Crystal & Symmetry & experimental value & Theory & Result \\
\hline
phenakite (Be2SiO4) & - & formation enthalpy = -3.1823 eV/atom (phenacite, 298 K) & r²SCAN+D3 & ΔEf -3.03 eV per atom \\
rock-salt YbTe & - & volume = 32.25 Å³/atom (diffraction) & PBEsol, at 300 K with vibrations, on the crystal relaxed again in that & average volume per atom 29.6 Å³ per atom \\
CaC2-type BaO2 & - & volume = 16.33 Å³/atom (diffraction) & r²SCANh & average volume per atom 16.5 Å³ per atom \\
triclinic CuWO4 & - & - & vdW-DF-cx & elastic tensor component C33 184 GPa; elastic tensor component C44 71.7 GPa; elastic tensor component C66 72.8 GPa \\
rock-salt ThC & Fm-3m & formation enthalpy = -125.6 kJ/mol (298 K) & PET-MAD (a learned potential that was trained on r²SCAN), at its own relaxed structure and not DFT's & ΔEf -0.48 eV per atom \\
TiN & - & - & SCAN & zone-center TO phonon frequency 531 cm^-1 \\
MgO & - & band gap = 7.8 eV (direct) & optB86b-vdW & calculated band-gap energy 4.74 eV \\
RbSb & P2_12_12_1 & band gap = 0.88 eV & r²SCAN, corrected for spin-orbit coupling & calculated band-gap energy 0.80 eV \\
CeCoIn5 & P4/mmm & - & optB88-vdW & ΔEf -0.25 eV per atom \\
chalcopyrite CuGaTe2 & - & bulk modulus = 44 GPa (chalcopyrite) & HSEsol & incompressibility 58 GPa \\
lacunar spinel GaMo4S8 & F-43m & volume = 17.77 Å³/atom (diffraction) & optB88-vdW & average volume per atom 18.2 Å³ per atom \\
SrGa2O4 & P2_1/c & - & r²SCAN+D4 & cell parameter a 8.342 Å; lattice parameter b 8.959 Å; c lattice constant 10.665 Å; crystallographic angle β 93.97 ° \\